First-principles data

[HISS] HfAu4 in I4/m, under uniaxial strain of +1% in the [001] direction: volume = 18 Å³ per atom
[Tersoff (force field)] BeO in Pm-3n, P = 5 GPa: volume = 9 Å³ per atom; vs experimental value: BeO (P63mc) at ambient pressure: volume 6.90 Å³/atom (diffraction)
[HSE06] Ag2CuMg in Pmm2: volume = 17 Å³ per atom
[HSE12s] TiPtCu in P4/nmm: volume = 15 Å³ per atom
[GFN1-xTB (tight binding)] CGe in Pmm2: volume = 13 Å³ per atom
[HSE06] ZrGeO4 in I41/a, (100) plane strained biaxially by -1.6%: volume = 10 Å³ per atom; vs experimental value: unstrained ZrGeO4 (I41/a): volume 10.41 Å³/atom (diffraction)
[r2SCAN] CuGeAsTe in R3m: volume = 25 Å³ per atom
[rVV10] AlSeCl7 in P1, at 2 GPa: volume = 24 Å³ per atom; vs experimental value: AlSeCl7 (P1) at ambient pressure: volume 28.02 Å³/atom (diffraction)
[PBEsol] MgRu2ZnGa2 in P-3m1: volume = 14 Å³ per atom
[r2SCAN] SnPbGe4S2Te4 in Cm, (001) plane strained biaxially by +1.5%: volume = 28 Å³ per atom
[r2SCAN] LiHfNO in Pmmn: volume = 11 Å³ per atom
[r2SCAN] SrCd2O3 in Immm: volume = 15 Å³ per atom
[rev-vdW-DF2] Hf4ZrTiN4 in P2/m: volume = 14 Å³ per atom
[r2SCAN] ScAlPAs in P3m1: volume = 24 Å³ per atom
[SOGGA] ZnHg2Te3 in I-4m2: volume = 32 Å³ per atom
[GAM] VPt3 in Pm-3m, under uniaxial strain of -3% in the [001] direction: volume = 15 Å³ per atom; vs experimental value: unstrained VPt3 (Pm-3m): volume 14.49 Å³/atom (diffraction)